Simulation summary

Formula	Space group	System	Functional	Remark	Result	observed
CoCrS$_2$Br$_2$	No. 25	ultrathin sheet, 1 layer	rev-vdW-DF2	-	magnetization M 0.5 μ_B/atom	-
Cd$_3$Zn$_3$S$_4$Se$_2$	No. 156	-	PBE	-	CBM effective mass 0.12 m_0	-
Li	Im-3m	-	PBE	-	B$_0$ 14 GPa	bulk modulus = 11.6 GPa (isothermal)
3R-MoSe$_2$	No. 160	ultrathin sheet, 2 layers	r2SCAN+rVV10	-	calculated lowest direct band-gap energy E$_{dir}$ 1.580 eV	bulk MoSe2 (P63/mmc): smallest direct gap = 1.55 eV (single crystal, 300 K, A exciton transition energy, exciton binding not added, piezoreflectance)
PtNi$_3$ (0 0 1)	No. 15	7.3 Å film	LDA	-	magnetization M 0.6 μ_B/atom	-
ordered Mg$_{0.5}$Zn$_{0.5}$O (11$\bar{2}$0)	No. 156	8.2 Å film	HSE06	-	calculated lowest direct band-gap energy E$_{dir}$ 3.699 eV	Mg0.5Zn0.5O (alloy, P63mc): band gap = 4.5 eV (film)
Ba$_2$ZnWO$_6$	No. 225	neutral W$_\text{Zn}$, 40-atom cell	PBEsol	doubtful: two programs disagree under PBEsol	maximum local spin moment 0.950 Bohr magnetons	-
Pb$_3$Ge$_2$Si (11$\bar{2}$0)	No. 156	6.8 Å film	PW91	-	E$_{vac}$ − E$_F$ 4.1 eV	-
V$_2$InC	No. 194	Cl$_\text{C}$, under +1.5% of biaxial strain in the (0001) plane (on the ordered crystal's own axes), 12.5% Cl	PBEsol	-	a-axis lattice constant 3.029 Å; c-axis length 13.45 Å; average of the 6 shortest interatomic distances from the doping site 2.203 Å; relative change in volume per atom 1.021 %	-
K$_2$S	No. 225	neutral Li$_\text{i}$, 24-atom cell	PBEsol	doubtful	net magnetic moment of the simulation cell (spin only) 0.111 Bohr magnetons; maximum local spin moment 0.001 Bohr magnetons	-
CdZn3O4	P3m1	(11-20) surface, 6.6 Å film	HSE06@PBE	-	calculated lowest direct band-gap energy E$_{dir}$ 2.655 eV	CdZn3O4 (alloy, P63mc): band gap = 2.46 eV (film, near-band-edge luminescence)
SnSiO4	Cmmm	Ag substituting for Si, 1 in 4	MACE-MPA-0 (machine-learned potential)	-	ΔE$_{sub}$ 8.4 eV	-
SnSi$_5$C$_4$Ge$_2$	No. 1	neutral V$_\text{Ge}$ (next to 4 Si), 24-atom cell, from the pure elements	PBEsol	-	formation enthalpy 0.1 eV	-
Ga$_2$AlAs$_3$ (11$\bar{2}$0)	No. 156	4.1 Å film	HSE06@PBE	-	calculated lowest direct band-gap energy E$_{dir}$ 2.441 eV	-
MgCuZnO3	P3m1	(11-20) surface, 6.4 Å film	PBEsol	-	mean nearest-neighbour (NN) spacing 1.877 Å; separation of the film's two opposite outermost atomic planes 4.950 Å; minimum interatomic distance 1.813 Å	-
3R-WS$_2$	-	ultrathin sheet, 3 layers	LDA	doubtful	E$_{vac}$ − E$_{VBM}$ 5.3 eV	WS2 (R3m): ionisation energy = 5.74 eV (film, 1 layer)
Cs$_2$Se$_3$ (1 0 0)	No. 36	4.1 Å film	PBEsol	-	E$_{vac}$ − E$_{VBM}$ 4.4 eV	-
TaWSe4	P-6m2	neutral Ta vacancy, 24-atom cell	LDA	-	N(E) within ~0.4 eV of E$_F$ 0.259 states/eV per atom	-
Li2TaNbO6	R-3	(11-20) surface, 10.3 Å film	r2SCAN+D3(BJ)-ATM	-	E$_{vac}$ − E$_{VBM}$ 7.3 eV	-
CsAgCl$_2$	No. 129	-	SevenNet-0 (machine-learned potential)	-	V/N 33 Å3/atom	CsAgCl2 (Cmcm): volume = 29.84 Å³/atom (diffraction)
NaLi$_2$N$_3$O$_6$	No. 44	-	PBE	doubtful: the cell and its end members may not have kept one structure	alloy formation enthalpy from the Imm2 parent compounds NaNO$_2$ and LiNO$_2$ 11.47 meV per atom	-
CoCuAl$_2$ (1 1 0)	No. 123	6.1 Å film	LDA	-	E$_{vac}$ − E$_F$ 4.8 eV	-
Hf2SSeTe2	P3m1	neutral S vacancy, 24-atom cell	vdW-DF	-	N(E) within ~0.4 eV of E$_F$ 0.343 states/eV per atom	-
Pt3Pd3GeSi2	Amm2	-	PBEsol	-	N(E) within ~0.4 eV of E$_F$ 0.208 states/eV per atom	-
ordered KCl$_{0.8}$I$_{0.2}$	No. 12	-	HSE06@PBE	-	calculated width of the largest electronic gap close to E$_F$ 4.519 eV; calculated energy gap between occupied and unoccupied states 4.519 eV	-
NaCl-type LaSb (0 0 1)	-	13.1 Å film	r2SCAN+D4	-	E$_{surf}$ 0.6 J/m2	-
ordered InTe$_{0.5}$Se$_{0.5}$	-	ultrathin sheet	r2SCAN+D4	doubtful	electron affinity χ 4.1 eV	-
ZnGeN$_2$	No. 160	Sb$_\text{Ge}$, 1 in 7	AM05	doubtful: the moment doesn't fit the electron count, so bands are partly filled on this k-mesh	net magnetic moment of the simulation cell (spin only) 0.722 Bohr magnetons; maximum local spin moment 0.165 Bohr magnetons	-
Ni3Ag3Sn2	P-4m2	-	PBE	-	N(E) within ~0.4 eV of E$_F$ 0.542 states/eV per atom; Voigt–Reuss–Hill shear modulus 24.56 GPa; Hill-averaged Young's modulus 68.83 GPa; c$_{11}$ 164.8 GPa; c$_{12}$ 72.31 GPa; c$_{13}$ 112.8 GPa	-
Ga5P2As2Sb	I-4m2	-	PBEsol	-	calculated lowest direct band-gap energy E$_{dir}$ 0.474 eV	-
L12 Pd$_3$Au	No. 221	-	PBE	doubtful	Fermi velocity averaged over the Fermi surface 2.577 10⁵ m/s	-
Co2NiSi6	I4/mmm	neutral Si-on-Co antisite, 45-atom cell	PBE+rVV10L	-	N(E) within ~0.4 eV of E$_F$ 0.229 states/eV per atom	-